crystal, space group, system, expt., functional, remark, result
TlHHfF6, P1, -, -, hybrid DFT (HSE06), -, formation enthalpy -2.97 eV per atom
PNO2F6, C2/m, at 2 gigapascals, -, r2SCAN+rVV10, -, mean atomic volume 10.6 Å^3/atom
CuIn3P2S2, P-4m2, -, -, r2SCAN+SOC, -, formation enthalpy -0.50 eV per atom
nitrogen (N), P6_3/mmc, "+4.5% [11-20] uniaxial strain, lateral dimensions fixed", "N2 (Pa-3): optical gap = 8.5 eV (film, 6 K, VUV absorption)", DD-PBE0, -, calculated bandgap 14.66 eV
CdZnSSe, Pmn21, -, -, DFT (r2SCAN), -, "average ε∞ 5.874; n_avg (long-wavelength limit, mean over directions) 2.424"
Ca3La2, R-3m, at 2 gigapascals, -, PET-OMat-S (machine-learned potential), -, mean atomic volume 36.8 Å^3/atom
Mg3In2O6, R3m, -, -, DFT-PBEsol, -, bulk modulus B 129 GPa
MgLaRh4, F-43m, -, -, optB88-vdW, doubtful: it includes the strain energy of another functional's geometry, formation enthalpy -0.48 eV per atom
AsPO2F2, P1, -, -, optB86b-vdW, -, calculated bandgap 3.39 eV
SrAsH, P2_1/m, "(010) in-plane biaxial strain of +1.6%, no out-of-plane cell relaxation", -, PET-OMAD-S (machine-learned potential), without LO-TO splitting, top zone-centre optical mode 1889 cm-1
CdHfN2, R-3m, biaxially strained by +1.6% in the (0001) plane, -, HSE12, -, calculated direct band gap 3.711 eV; energy relative to the unstrained structure 9.266 meV/atom; mean in-plane stress (negative in compression) 7.421 GPa
HgAl4As4S, R3m, same cell size and shape as HgGa4As4S, -, MACE-MPA-0 (machine-learned potential), without LO-TO splitting, top zone-centre optical mode 402 cm-1
NaCuC2, P4/mmm, -, -, r2SCAN+D4, without LO-TO splitting, top zone-centre optical mode 2004 cm-1
α-SnS, Pnma, -0.75% uniaxial strain along [010], -, DFT-PBEsol, without LO-TO splitting, top zone-centre optical mode 275 cm-1
K2MgSnS4, I-42m, -, -, MACE-MPA-0 (machine-learned potential), -, elastic stiffness coefficient c44 9.13 GPa; Voigt-Reuss-Hill Poisson ratio ν_VRH 0.268; longitudinal sound speed in the polycrystalline material 4.011 km/s; transverse wave speed cT in a polycrystalline solid 2.258 km/s; Debye temperature derived from elastic moduli 251.6 K
LiZrRuAs, F-43m, -, -, DFT-PBEsol, -, "minimum optical phonon frequency ω_min at the Γ point (imaginary modes negative) 175.6 cm-1; average ε∞ 18.96; n_avg (long-wavelength limit, mean over directions) 4.354; linear birefringence (e-ray index minus o-ray index) 0.000"